When GaCr₆Ge [Pm3̄] ((001) biaxial strain, ε = +1.2%) is calculated with r2SCAN meta-GGA, the density of states N(E) averaged over approximately E_F ± 0.2 eV is 0.757 states/eV per atom, the strain energy E_s is 5.119 meV atom⁻¹ and the mean biaxial stress (tension positive) is 5.713 GPa. When GaRuO₃ [R3̄] is calculated with GGA-PBEsol, the density of states N(E) averaged over approximately E_F ± 0.2 eV is 0.436 states/eV per atom, the spin polarization near E_F is -94.33 % and the largest atomic spin magnetic moment is 0.876 μ_B. We ran GGA-PBEsol on Pt₆NiCo [I4/mmm] and found that its density of states N(E) averaged over approximately E_F ± 0.2 eV is 1.448 states/eV per atom, its spin polarization near E_F is -36.98 % and its largest atomic spin magnetic moment is 1.980 μ_B. When Zr4NiGaN2 [P-6m2] is calculated with GGA-PBEsol, the density of states N(E) averaged over approximately E_F ± 0.2 eV is 0.682 states/eV per atom. When CoHf₆Se₂ [P6̄2m] is calculated with GGA-PBEsol, the density of states N(E) averaged over approximately E_F ± 0.2 eV is 0.523 states/eV per atom. When Ta2MnNi [P4/mmm] (on the lattice of Ta2MnRu) is calculated with PBEsol+SOC, the density of states N(E) averaged over approximately E_F ± 0.2 eV is 1.009 states/eV per atom. When Pd₂HfSe₆ [C2/m] (in the unit cell of PtPd₂Se₆) is calculated with r2SCAN+rVV10, the density of states N(E) averaged over approximately E_F ± 0.2 eV is 0.350 states/eV per atom. When Co₂TiSc [P4/mmm] is calculated with r2SCAN meta-GGA, the density of states N(E) averaged over approximately E_F ± 0.2 eV is 0.377 states/eV per atom, the mean Fermi speed is 5.028 10⁵ m/s, the spin polarization near E_F is 62.27 % and the largest atomic spin magnetic moment is 1.234 μ_B. We ran HSE06 hybrid DFT on ZrPo [P6₃/mmc] (under uniaxial strain of +0.5% in the [11̄00] direction) and found that its density of states N(E) averaged over approximately E_F ± 0.2 eV is 0.275 states/eV per atom, its strain energy E_s is 0.087 meV atom⁻¹ and its applied uniaxial stress (σ > 0 for tension) is 0.315 GPa. We ran r2SCAN+D3(BJ) on zirconium ditelluride [P6₃mc] (under uniaxial strain of +3.6% in the [112̄0] direction) and found that its density of states N(E) averaged over approximately E_F ± 0.2 eV is 0.219 states/eV per atom, its strain energy E_s is 8.137 meV atom⁻¹ and its applied uniaxial stress (σ > 0 for tension) is 2.287 GPa. We ran r2SCAN+rVV10 on CoIrMo [P2₁/m] and found that its density of states N(E) averaged over approximately E_F ± 0.2 eV is 0.821 states/eV per atom. When Zr₂Mn₂CSi₂ [I4/mmm] is calculated with r2SCAN meta-GGA, the density of states N(E) averaged over approximately E_F ± 0.2 eV is 0.350 states/eV per atom, the spin polarization near E_F is 20.81 % and the largest atomic spin magnetic moment is 2.860 μ_B. We ran TASK on In₂Ni₂Na [C2/m] and found that its density of states N(E) averaged over approximately E_F ± 0.2 eV is 0.507 states/eV per atom. When Pd₃MnTi₄ [P4/mmm] is calculated with GGA-PBEsol, the density of states N(E) averaged over approximately E_F ± 0.2 eV is 1.035 states/eV per atom. When Ni₄FeMn₃ [I4/mmm] is calculated with r2SCAN meta-GGA, the density of states N(E) averaged over approximately E_F ± 0.2 eV is 0.500 states/eV per atom, the spin polarization near E_F is -47.59 % and the largest atomic spin magnetic moment is 3.688 μ_B. Experimentally, unstrained MnSi (cubic B20, P213) has an ordered moment of 0.4 μB (for Mn, 0 K). We ran DFT-LDA on B20 MnSi [P213] (+1% biaxial strain in the (110) plane) and found that its density of states N(E) averaged over approximately E_F ± 0.2 eV is 0.874 states/eV per atom, its spin polarization near E_F is -17.17 % and its largest atomic spin magnetic moment is 0.805 μ_B. We ran MS-PBEl on Co₇Hf [P6̄m2] and found that its density of states N(E) averaged over approximately E_F ± 0.2 eV is 0.922 states/eV per atom, its spin polarization near E_F is -65.16 % and its largest atomic spin magnetic moment is 1.798 μ_B. We ran r2SCAN meta-GGA on Y₆C₂N [C2/m] ((010) biaxial strain, ε = +3%) and found that its density of states N(E) averaged over approximately E_F ± 0.2 eV is 0.732 states/eV per atom, its strain energy E_s is 19.11 meV atom⁻¹ and its mean biaxial stress (tension positive) is 4.322 GPa. We ran SOGGA on Al₂Hf₅N₃ [R3̄m] (under uniaxial strain of +1% in the [112̄0] direction) and found that its density of states N(E) averaged over approximately E_F ± 0.2 eV is 0.333 states/eV per atom. We ran r2SCAN meta-GGA on Cr₂ZrB₄ [Immm] (in the unit cell of TaCr₂B₄) (remark: doubtful: the average over energy may be far from the value at the Fermi level itself, and can even change the other way) and found that its density of states N(E) averaged over approximately E_F ± 0.2 eV is 0.548 states/eV per atom. When Au6InSb [Pmm2] (+1.5% uniaxial strain along [100]) is calculated with GGA-PBEsol (remark: doubtful: the k-mesh, or the interpolation on it, may be too coarse), the density of states N(E) averaged over approximately E_F ± 0.2 eV is 0.301 states/eV per atom. When HfSrSb [I4/mmm] is calculated with DFT-LDA, the density of states N(E) averaged over approximately E_F ± 0.2 eV is 0.875 states/eV per atom. When Ga₂Ir₃Ta [P4/mmm] (at 5 gigapascals) is calculated with HSE06 hybrid DFT, the density of states N(E) averaged over approximately E_F ± 0.2 eV is 0.217 states/eV per atom, the Voigt–Reuss–Hill shear modulus is 133.1 GPa, the polycrystalline Young's modulus (Hill) is 347.5 GPa, the elastic constant C12 is 187.3 GPa, the elastic constant C13 is 212.9 GPa and the elastic constant C33 is 452.1 GPa. When V₂O [P3̄m1] (in the unit cell of Ti₂O) is calculated with mBEEF, the density of states N(E) averaged over approximately E_F ± 0.2 eV is 1.406 states/eV per atom and the mean Fermi speed is 2.426 10⁵ m/s.